First-principles data

When GaAlO3 (R-3) (+1.6% biaxial strain in the (0001) plane) is calculated with PET-MAD-S 1.6+D3(BJ) (machine-learned potential), the elastic strain energy is 7.421 meV atom⁻¹ and the mean in-plane stress (negative in compression) is 8.105 GPa.
When monoclinic cobalt diantimonide is calculated with DFT-PBEsol, the lattice parameter along the a axis is 6.438 Å, the length of lattice vector b is 6.322 Å, the length of lattice vector c is 6.478 Å, the crystal density is 8.564 g cm⁻³, the average nearest-neighbor distance is 2.501 Å and the lattice angle β of the conventional cell is 117.2 degrees. Experimentally, it has a = 6.508, b = 6.388, c = 6.543 Å (powder, on the paper's own axes) and a density of 8.34 g/cm³ (300 K).
When Cu₂CdSnO₄ (P3̄m1, #164) ((0001) plane strained biaxially by +2.4%) is calculated with DFT-PBEsol, the spin polarisation in the vicinity of the Fermi level is -37.52 %, the largest local spin magnetic moment μ_spin is 0.179 μB, the elastic strain energy is 5.632 meV atom⁻¹ and the mean in-plane stress (negative in compression) is 2.708 GPa.
When GaB₃N₂Sb₂ (Pmm2, #25) (lattice fixed to that of GaB₃N₂As₂) is calculated with HSEsol, the calculated E_gap is 0.00 eV.
We ran DFT-PBEsol on Co₃PtSi₄ (R3, #146) ([112̄0], [0001] shear strain component = +1.12%) and found that its average nearest-neighbor distance is 2.346 Å, its shortest bond length from Co to its first coordination sphere is 2.334 Å and its distance from Co to its farthest first-shell neighbor is 2.822 Å.
We ran DFT-PBEsol on ε-ZrH2 (I4/mmm) (at 4 GPa) and found that its volume is 8.7 Å³ per atom. Experimentally, ZrH2 (I4/mmm) at ambient pressure has a volume of 9.09 Å³/atom (diffraction).
When ZrNi4As2 (P42/mnm) (-2% biaxial strain in the (001) plane) is calculated with PET-MAD-S 1.6 (machine-learned potential), the elastic strain energy is 7.029 meV atom⁻¹ and the mean in-plane stress (negative in compression) is -4.408 GPa.
When wurtzite aluminium antimonide ((0001) plane strained biaxially by +2.4%) is calculated with DFT-PBEsol, the lattice parameter along the a axis is 4.454 Å, the length of lattice vector c is 7.078 Å, the crystal density is 4.062 g cm⁻³, the average nearest-neighbor distance is 2.686 Å, the shortest bond length from Sb to its first coordination sphere is 2.686 Å and the distance from Sb to its farthest first-shell neighbor is 2.710 Å. Measurements on unstrained AlSb (cubic, F-43m) find a density of 4.26 g/cm³ (298 K).
We ran DFT (LDA) on Zn₃S₂Se (I4̄m2, #119) (-1.5% biaxial strain parallel to (001), zero out-of-plane strain) and found that its direction-averaged hole mass mh (harmonic mean) is 0.304 mₑ, its elastic strain energy is 5.014 meV atom⁻¹ and its mean in-plane stress (negative in compression) is -2.828 GPa.
We ran DFT (r2SCAN) on calcium zirconium oxide (Pnma, #62) and found that its crystal density is 4.288 g cm⁻³, its average nearest-neighbor distance is 2.111 Å, its lattice parameter along the a axis is 5.479 Å, its length of lattice vector b is 9.804 Å, its length of lattice vector c is 5.170 Å and its average distance from the Ca site to its 4 nearest neighbors is 2.219 Å. Measurements on it find a density of 4.621 g/cm³ (perovskite type, X-ray cell volume) and a = 4.02 Å (perovskite, pseudocubic cell, on the paper's own axes).
When AuZn₂ (I4/mmm, #139) (under uniaxial strain of +0.75% in the [110] direction) is calculated with LAK, the density of states N(E) averaged over approximately EF ± 0.2 eV is 0.244 states/eV per atom and the average Fermi velocity is 12.60 10⁵ m/s.
When Ta2WRu (P4/mmm) (+3% uniaxial strain along [110]) is calculated with DFT-PBE, the density of states N(E) averaged over approximately EF ± 0.2 eV is 0.467 states/eV per atom, the elastic strain energy is 11.58 meV atom⁻¹ and the uniaxial tensile stress (negative in compression) is 7.522 GPa.
We ran TPSS on ZrTa4W3C8 (R3m) (-2.4% biaxial strain in the (0001) plane) and found that its calculated E_gap is 0.00 eV.
We ran MACE-MPA-0 (machine-learned potential) on scandium orthoniobate (P4̄m2, #115) (remark: without LO-TO splitting) and found that its highest phonon wavenumber at q = 0 (without LO–TO splitting) is 613 cm^-1.
We ran DFT-PBE on hafnium zirconate (Cmmm, #65) (under uniaxial strain of +3% in the [001] direction) and found that its volume is 13.0 Å³ per atom.
When Cd₃SeTe₂ (P6̄m2, #187) is calculated with DFT (r2SCAN), the D(EF) is 0.223 states/eV per atom.
We ran SevenNet-l3i5 (machine-learned potential) on Ca₂FeSbO₆ (P2₁/m, #11) (remark: not the ground state) and found that its volume is 12.1 Å³ per atom.
We ran DFT-PBE on SnGe₅N₈ (F4̄3m, #216) (under uniaxial strain of -1.6% in the [001] direction) (remark: doubtful) and found that its direction-averaged hole mass mh (harmonic mean) is 0.944 mₑ.
When FeCo₂Pd (P6̄m2, #187) is calculated with PET-OMat-S (machine-learned potential) (remark: without LO-TO splitting), the highest phonon wavenumber at q = 0 (without LO–TO splitting) is 259 cm^-1.
When Mn₄Fe₈Ge₃Si (R3̄m, #166) is calculated with DFT-PBE, the formation enthalpy is -0.16 eV atom⁻¹.
We ran DFT-PBE on TaWReAsP2 (Cm) (remark: doubtful: it includes the strain energy of another functional's geometry) and found that its formation enthalpy is -0.28 eV atom⁻¹.
We ran GLLB-SC on YAl₃O₆ (R3, #146) (under uniaxial strain of +0.8% in the [0001] direction) (remark: doubtful) and found that its direction-averaged hole mass mh (harmonic mean) is 1.238 mₑ.
We ran DFT-PBE on a two-dimensional crystal of SnYSbTe₄ (remark: doubtful) and found that its CBM depth below vacuum is 5.24 eV.
When Mo₅Ge₃ (I4/mcm, #140) is calculated with DFT-PBE, the density of states N(E) averaged over approximately EF ± 0.4 eV is 0.683 states/eV per atom.
We ran DFT-PBEsol on ZrTi2PdSi4 (Pm) and found that its density of states N(E) averaged over approximately EF ± 0.2 eV is 0.646 states/eV per atom.
We ran DFT-PBEsol on a two-dimensional crystal of tin(IV) selenide and found that its calculated E_gap is 0.73 eV.
When Ti₂MoNi (Fm3̄m, #225) is calculated with DFT-PBEsol, the crystal density is 7.405 g cm⁻³, the average nearest-neighbor distance is 2.632 Å, the lattice parameter along the a axis is 6.078 Å and the average distance from the Ni site to its 8 nearest neighbors is 2.632 Å.
When Ba₃RuFeO₆ (R3̄c, #167) is calculated with PBE+U, the net spin moment is 0.55 μ_B/atom.
We ran DFT (r2SCAN) on alpha′-CoFe and found that its density of states N(E) averaged over approximately EF ± 0.2 eV is 0.347 states/eV per atom, its average Fermi velocity is 6.685 10⁵ m/s, its spin polarisation in the vicinity of the Fermi level is -25.59 % and its largest local spin magnetic moment μ_spin is 3.036 μB. Experiment gives it an ordered moment of 2.9 μB (for Fe, ordered alloy, neutron diffraction and magnetometer).
We ran HSEsol on Ba2CaOsO6 (Fm-3m) and found that its largest local spin magnetic moment μ_spin is 1.471 μB.
We ran DFT (r2SCAN) on InGa3Al2P6 (Cm) and found that its average distance from the P site to its 4 nearest neighbors is 2.397 Å.
We ran DFT-PBE on NaLiNb₂O₆ (R3, #146) ((112̄0) plane strained biaxially by +0.8%) and found that its electron band mass is 1.42 mₑ.